Simulation summary

Task: estimate the r2SCAN+D3(BJ)+SOC result for Zn3Au5 (space group P4/mmm) (at p = 10 GPa).
Answer: average volume per atom 14.8 Å^3/atom

Task: estimate the DFT (PBEsol) result for GaInSc2N4 (space group Ima2).
Answer: average volume per atom 13.7 Å^3/atom

Q: What does r2SCAN+rVV10 give for SnIn3Ni12 (space group P4/mmm)?
A: The average volume per atom is 12.5 Å^3/atom.

Task: estimate the DFT (PBEsol) result for Al6Ag2NiMo (space group Amm2) (at p = 6 GPa).
Answer: average volume per atom 14.2 Å^3/atom

Task: estimate the DFT (PBEsol) result for CuAgCs2Br6 (space group I4/mmm).
Answer: average volume per atom 30.3 Å^3/atom

Q: What does DFT (PBEsol) give for BiLa4As2Te (space group Cmmm)?
A: The average volume per atom is 31.3 Å^3/atom.

Q: What does DFT (r2SCAN) give for sodium cyanamide (Na2CN2) (space group C2/m) (under biaxial strain of -1% in the (001) plane)?
A: The average volume per atom is 12.6 Å^3/atom.

In experiments on CH6BF4N3 (R3m) at ambient pressure, the volume is 9.73 Å³/atom (diffraction).
Task: estimate the rVV10 result for CH6BF4N3 (space group R3m) (at p = 2 GPa).
Answer: average volume per atom 8.2 Å^3/atom

Q: What does DFT (PBEsol) give for TaWO4 (space group Pmn21)?
A: The average volume per atom is 11.4 Å^3/atom.

Task: estimate the DFT (PBEsol) result for FePtSb6 (space group C2/m).
Answer: average volume per atom 24.1 Å^3/atom

Measurements on Ir3Hf (Pm-3m) find a volume of 15.23 Å³/atom (diffraction).
Task: estimate the DFT (r2SCAN) result for Ir3Hf (space group Pm-3m).
Answer: average volume per atom 15.3 Å^3/atom

Q: What does DFT (PBEsol) give for Ru2BaSiP (space group I4mm) (-1% [001] uniaxial strain)?
A: The average volume per atom is 19.1 Å^3/atom.